DFT results

[PBE0@PBE] ZrO2 [P42/nmc], (100) surface, 7.2 Å film: theoretical band gap Eg = 6.1 eV [expt.: bulk ZrO2 (tetragonal, P42/nmc): band gap 5.8 eV]
[DFT-PBE] ZrSn2GeO8 [I-4]: theoretical band gap Eg = 1.9 eV
[DFT-PBE] sodium tungsten molybdenum oxide (Na3WMo2O6) [No. 12], (100) surface, thickness t = 15.2 Å: theoretical band gap Eg = 0.0 eV
[DFT (r2SCAN)] YSc5N6 [C2/m], (100) surface, 13.8 Å film: theoretical band gap Eg = 0.4 eV
[RPBE] ScYO3 [C2/m]: theoretical band gap Eg = 3.9 eV [expt.: ScYO3 (amorphous): band gap 6.0 eV (film)]
[r²SCAN+D3(BJ)] Bi3SbSe3Te3 [No. 8]: theoretical band gap Eg = 0.4 eV
[PBE+D3(BJ)] AgAlCl4 (silver tetrachloroaluminate) [No. 12]: theoretical band gap Eg = 2.9 eV
[DFT-PBEsol] ordered In0.5Ga0.5N [No. 166]: theoretical band gap Eg = 0.5 eV [expt.: In0.5Ga0.5N (alloy, wurtzite, P63mc): band gap 1.75 eV (film, 295 K, optical absorption)]
[DFT-PBEsol] scandium indium aluminum nitride (ScInAlN3) [No. 156], (11-20) surface, thickness t = 7.8 Å: theoretical band gap Eg = 0.3 eV
[DFT-PBE] BaSrTi2O6 (BST50) [No. 160]: theoretical band gap Eg = 2.4 eV [expt.: Ba0.5Sr0.5TiO3 (alloy, Pm-3m): optical gap 3.2 eV (film, spin-coated at 8000 rpm on Si(100), annealed 850 C, reflectance Tauc plot)]
[HSE06@PBE] HfSn2GeO8 [No. 2]: theoretical band gap Eg = 3.9 eV
[DFT (LDA)] barium magnesium antimonide (BaMg2Sb2) [No. 164]: theoretical band gap Eg = 1.1 eV